When substitutional calcium on the scandium site (CaSc) in Cr1 O8 Sb1 Sc2 (Cmmm, orthorhombic) (on 1 of 8 sublattice sites) is calculated with DD-RSH-CAM, the calculated electronic gap between occupied and empty levels is 0.225 eV and the maximum atom-resolved spin moment is 1.777 Bohr magnetons.

When substitutional tantalum on the magnesium site (TaMg) in karrooite (MgTi₂O₅) (Cmcm, orthorhombic) (on 1 of 6 sublattice sites) is calculated with MS-B86bl, the maximum atom-resolved spin moment is 0.433 Bohr magnetons.

When a (0001) film of Gd2O3 (about 12 Å thick) is calculated with LDA (VWN), the maximum atom-resolved spin moment is 6.876 Bohr magnetons.

We ran PBEsol on Nb substituting for Hf in MgSc2HfO6 (R3) (1 in 4) and found that its calculated largest Eg near the Fermi energy is 3.532 eV and its calculated electronic gap between occupied and empty levels is 0.255 eV.

We ran HSE06 on Fe1 Pd14 Ta1 (P4/mmm, tetragonal) and found that its electronic DOS in a window of about ±0.4 eV centered on the Fermi energy is 0.520 states/eV per atom, its spin polarisation in the vicinity of the Fermi level is -30.77 % and its maximum atom-resolved spin moment is 3.861 Bohr magnetons.

We ran HSE06 on substitutional cadmium on the titanium site (CdTi) (3-fold site) in Ti₄AlN₃ MAX phase (doped with 3.12% cadmium) and found that its calculated electronic gap between occupied and empty levels is 0.000 eV.

When a neutral palladium vacancy (VPd) in Ga3 Pd1 Sc4 (Pmm2, orthorhombic) (relative to the pure elements, supercell of 32 atoms) is calculated with r2SCAN, the formation energy E_f is 2.59 eV.

When substitutional hafnium on the tantalum site (HfTa) (site 3 of 4) in Al1 C2 Ta2 W1 (P3m1, trigonal) (on 1 of 16 sublattice sites) is calculated with r2SCAN (remark: doubtful: the cells may differ in a second way, such as a distortion that only some of them made, so their differences needn't come from the stated change), the substitution energy is -0.81 eV.

When the (11-20) surface of Pb2SnSeTe2 (P3m1) (6.7 Å film) is calculated with MS0, the E_vac − E_VBM is 4.67 eV.

When Al1 Ca1 Ga1 Ir1(001) (C2/m, monoclinic) (7.1 Å thick film) is calculated with HSE06 (remark: doubtful), the work function is 3.90 eV.

When a neutral zirconium vacancy (VZr) in Ga1 Zn1 Zr4 (P4/mcc, tetragonal) (simulation box of 24 atoms) is calculated with PBEsol, the electronic DOS in a window of about ±0.4 eV centered on the Fermi energy is 1.069 states/eV per atom.

When a neutral interstitial carbon atom (Cᵢ) in Mg8 Pt6 Sc1 (R3̄, rhombohedral) (simulation box of 30 atoms) is calculated with HSE06, the electronic DOS in a window of about ±0.4 eV centered on the Fermi energy is 0.316 states/eV per atom.

We ran HSE06 on Se substituting for S in PdPt3S4 (P42/m) (1 in 16) (remark: doubtful: it includes the strain energy of another functional's geometry) and found that its substitution energy is 0.25 eV.

We ran PBEsol on a (101)-oriented film of Ir2 Mg1 Ti2 (roughly 11 angstroms thick, using the ordered phase's crystallographic axes, outermost iridium atoms replaced by ruthenium) and found that its mean nearest-neighbour distance is 2.556 Å, its vertical height h between the lowest and highest atoms is 9.975 Å and its distance from a substituent to the closest unsubstituted atom of the slab is 2.314 Å.

When a neutral Sr-on-Mg antisite in SrMg2Rh2 (P4/mbm) (30-atom cell, from the pure elements) is calculated with r2SCAN, the formation energy E_f is 1.28 eV.

When Cu1 Ga1 Te2(112̄0) (P3m1, trigonal) (8.5 Å thick film) is calculated with HSE06, the calculated smallest direct gap is 1.244 eV. Measurements on bulk Cu1 Ga1 Te2 (I-42d) find a band gap of 1.24 eV (at about 300 K).

When the (010) surface of FeNi5 (Cmmm) (5.2 Å film) is calculated with MEAM (force field), the surface formation energy is 1.97 J/m².

We ran SevenNet-l3i5 (machine-learned potential) on Mn6AlGa2B6 (C2/m) and found that its transverse sound velocity vt of the polycrystalline aggregate is 3.629 km/s and its ΘD (elastic) is 577.6 K.

We ran PBEsol on a (100)-oriented film of Pt3 Ti1 (approximately 8 Å thick, with Ni on the outermost Pt sites) and found that its mean nearest-neighbour distance is 2.479 Å, its vertical height h between the lowest and highest atoms is 5.313 Å and its distance from a substituent to the closest unsubstituted atom of the slab is 2.445 Å.

We ran SevenNet-l3i5+D3(BJ) (machine-learned potential) on Br5 Cl1 Cs1 Li1 Te1 (P1, triclinic) and found that its modulus of rigidity (Hill average) is 4.77 GPa, its Young's modulus E in the Hill approximation is 12.63 GPa, its highest Γ-point phonon frequency of the simulation cell is 279.8 cm-1, its formation energy referenced to the P312 phases of CsLiTeCl₆ and CsLiTeBr₆ is -3.845 meV per atom, its ν (Hill average) is 0.324 and its longitudinal wave speed cL in a polycrystal is 2.281 km/s.

When a neutral scandium vacancy (VSc) in Ga2 La1 Sc1 (P4/mmm, tetragonal) (relative to the pure elements, supercell of 32 atoms) is calculated with PET-OMat-S (machine-learned potential), the formation energy E_f is 1.63 eV.

When Ag2 Au5(001) (C2/c, monoclinic) (7.5 Å thick film) is calculated with PBEsol, the calculated Eg is 0.00 eV.

When As substituting for Si (site 1 of 5) in VMo4Si10 (I4/mmm) (10% As) is calculated with MS-PBEl, the electronic DOS in a window of about ±0.4 eV centered on the Fermi energy is 0.156 states/eV per atom.

We ran r2SCAN on Fe5 Ga1 V4(110) (P4/mmm, tetragonal) (6.0 Å thick film) (remark: doubtful) and found that its magnetic moment is 0.32 μB per atom.

When Ni3 Sb2 Sn2(010) (Cm, monoclinic) (4.0 Å thick film) is calculated with GAM, the electronic DOS in a window of about ±0.2 eV centered on the Fermi energy is 0.561 states/eV per atom.

When H6 Pt1 Rb2 (Fm3̄m, cubic) is calculated with r2SCAN, the mean atomic volume is 17.0 Å^3/atom.

We ran PBEsol on Zn2HfGeO6 (R3) and found that its mean atomic volume is 10.6 Å^3/atom.

When V substituting for Ru in NbRu2Al (Fm-3m) (1 in 16) is calculated with HSE12s, the electronic DOS in a window of about ±0.4 eV centered on the Fermi energy is 0.022 states/eV per atom, the spin polarisation in the vicinity of the Fermi level is -5.54 %, the total spin magnetic moment of the cell is 3 Bohr magnetons and the maximum atom-resolved spin moment is 2.418 Bohr magnetons.

We ran r2SCAN on Au1 In2 Ni2(100) (P4/mbm, tetragonal) (13.7 Å thick film) and found that its surface formation energy is 1.45 J/m².

When substitutional indium on the aluminum site (InAl) (next to 6 Al, 2 Cu, 4 Ni and 2 Pt) in Al6 Cu3 Ni2 Pt1 (I4mm, tetragonal) (doped with 8.33% indium) is calculated with BEEF-vdW, the electronic DOS in a window of about ±0.4 eV centered on the Fermi energy is 0.246 states/eV per atom.

We ran r2SCAN+rVV10 on Ca1 Zn1(110) (Pm3̄m, cubic) (5.1 Å thick film) and found that its surface formation energy is 0.78 J/m².

When the (100) surface of MgHg2Te3 (Imm2) (9.2 Å film) is calculated with HSE06, the mean nearest-neighbour distance is 2.765 Å, the film thickness measured between the outermost atomic centers is 7.445 Å and the shortest interatomic distance is 2.740 Å.